{"compound": "MgNa2SnTe4", "space_group": "I-4", "system": "on the lattice of MgAg2SnTe4", "method": "HISS+SOC", "computed lowest direct band-gap energy E_dir [eV]": 2.609}
{"compound": "CuAu-ordered AgInSe2", "space_group": "P-4m2", "method": "B1WC", "computed lowest direct band-gap energy E_dir [eV]": 0.680, "observed": "AgInSe2 (chalcopyrite, I-42d): band gap = 1.22 eV (13 K, optical absorption)"}
{"compound": "Zn2Ga3AlO8", "space_group": "R-3m", "method": "HSE", "computed lowest direct band-gap energy E_dir [eV]": 4.885}
{"compound": "CsBeAs", "space_group": "P6₃/mmc, No. 194", "method": "r²SCAN", "computed lowest direct band-gap energy E_dir [eV]": 1.098}
{"compound": "MgSc₂Se₄", "space_group": "R3̄m, No. 166", "method": "mTASK", "computed lowest direct band-gap energy E_dir [eV]": 3.082, "observed": "MgSc2Se4 (Fd-3m): optical gap = 2.3 eV (a weak edge, below a stronger one near 2.8 eV, at 295 K, from a Tauc plot of absorption, on a powder)"}
{"compound": "BeZn₃Te₄", "space_group": "P4̄m2, No. 115", "system": "+1.2% (100) biaxial strain", "method": "DD-RSH-CAM+SOC", "computed lowest direct band-gap energy E_dir [eV]": 2.561}
{"compound": "KH2N", "space_group": "P21/m", "method": "evGW0@r²SCAN", "computed lowest direct band-gap energy E_dir [eV]": 5.346}
{"compound": "BeCd₂O₃", "space_group": "Imm2, No. 44", "method": "DD-RSH-CAM", "computed lowest direct band-gap energy E_dir [eV]": 2.917}
{"compound": "CaGeP₂O₈", "space_group": "C2/m, No. 12", "method": "TPSSh", "computed lowest direct band-gap energy E_dir [eV]": 5.716}
{"compound": "LiScRhAs", "space_group": "F4̄3m, No. 216", "system": "cell parameters taken from LiScRhSb", "method": "HSE", "computed lowest direct band-gap energy E_dir [eV]": 0.206}
{"compound": "KAlS3", "space_group": "Cmc21", "system": "on the lattice of KTlS3", "method": "PBE0-1/3", "computed lowest direct band-gap energy E_dir [eV]": 2.744}
{"compound": "Lu2C3N6", "space_group": "R32", "system": "+2.25% biaxial strain in the (10-10) plane", "method": "HISS", "computed lowest direct band-gap energy E_dir [eV]": 5.455}
{"compound": "Ca₂SeF₂", "space_group": "I4/mmm, No. 139", "method": "r²SCAN", "computed lowest direct band-gap energy E_dir [eV]": 3.542}
{"compound": "PB₃O₆", "space_group": "C2, No. 5", "method": "PBE0", "computed lowest direct band-gap energy E_dir [eV]": 6.901}
{"compound": "MgHgSe₂", "space_group": "P4̄m2, No. 115", "system": "+2.4% (001) biaxial strain", "method": "r²SCAN+SOC", "computed lowest direct band-gap energy E_dir [eV]": 0.923}
{"compound": "Sc₃Y₂GaN₆", "space_group": "P6̄m2, No. 187", "method": "HSE", "computed lowest direct band-gap energy E_dir [eV]": 2.371}
{"compound": "AlPS₄", "space_group": "I4̄, No. 82", "method": "HSE06@PBE", "computed lowest direct band-gap energy E_dir [eV]": 3.683}
{"compound": "GaAl₃N₄", "space_group": "P4̄3m, No. 215", "system": "under 10 GPa", "method": "DD-RSH-CAM", "computed lowest direct band-gap energy E_dir [eV]": 5.504, "observed": "Al0.75Ga0.25N (alloy, wurtzite, P63mc): band gap = 5.25 eV (film, 300 K, deep-UV photoluminescence)"}
{"compound": "MgZn₂S₃", "space_group": "P3m1, No. 156", "system": "under 0.5 GPa", "method": "GGA-PBEsol", "computed lowest direct band-gap energy E_dir [eV]": 2.286}
{"compound": "Al₂BP₂As", "space_group": "P3m1, No. 156", "system": "-1% (101̄0) biaxial strain", "method": "HSEsol", "computed lowest direct band-gap energy E_dir [eV]": 1.996}
{"compound": "MgZnTe₂", "space_group": "Pmc2₁, No. 26", "system": "-2.4% (100) biaxial strain", "method": "r²SCANh", "computed lowest direct band-gap energy E_dir [eV]": 2.581}
{"compound": "4H-SiC", "system": "+2.4% axial strain in the [112̄0] direction", "method": "DFT-LDA", "computed lowest direct band-gap energy E_dir [eV]": 3.270, "observed": "unstrained SiC (3C, F-43m): smallest direct gap = 5.8 eV (X5v-X1c critical point transition, assigned with band calculation, reflectivity)"}
{"compound": "ZnGa₂S₄", "space_group": "P4̄2m, No. 111", "method": "HSE", "computed lowest direct band-gap energy E_dir [eV]": 3.136}
{"compound": "InAlTe₂", "space_group": "C2/m, No. 12", "method": "DFT-LDA", "computed lowest direct band-gap energy E_dir [eV]": 1.087}